Computed values

As measured, bulk LaSO (Cmce) has a band gap of 2.56 eV (powder, diffuse reflectance). Calculations on the (110) face of LaSO in Cmce (8.0 Å film) with HSE06@PBE yield a calculated band gap of 3.0 eV. With HISS, we obtain for Mo substituting for Sc in ScZrS in P4/nmm (1 in 8) a density of states within about 0.4 eV of the Fermi level of 0.464 states/eV per atom. With hybrid DFT (HSE06), we obtain for Al incorporated on the Si sublattice in langasite-type Ba3Ga3Si2NbO14 (1 in 4) (remark: doubtful: it includes the strain energy of another functional's geometry) a substitution energy of 3.4 eV. Calculations on WRh8 in I4/mmm with PET-OMAD-S (machine-learned potential) yield an elastic constant C44 of 205.8 GPa, a Poisson's ratio (Hill average) of 0.249, a longitudinal speed of sound in a polycrystal of 6.114 km/s, a transverse speed of sound in a polycrystal of 3.535 km/s and an elastic Debye temperature of 488.5 K. Calculations on Ni3PtPd3Al in C2/c with DFT-PBEsol (remark: doubtful) yield a net moment of 0.2 μB/atom. With SevenNet-l3i5 (machine-learned potential), we obtain for a neutral S vacancy in CaCu3S3 in R-3 (28-atom cell, from the pure elements) a defect formation energy of 1.4 eV. Calculations on the (100) face of HfCoGe in Pnma (6.4 Å film) with hybrid DFT (HSE06) (remark: doubtful: it includes the strain energy of another functional's geometry) yield a surface energy of 2.2 J/m2. With hybrid DFT (HSE06), we obtain for the (10-10) surface of Y6AlSb2 in P-62m (21.2 Å film) a calculated band gap of 0.0 eV.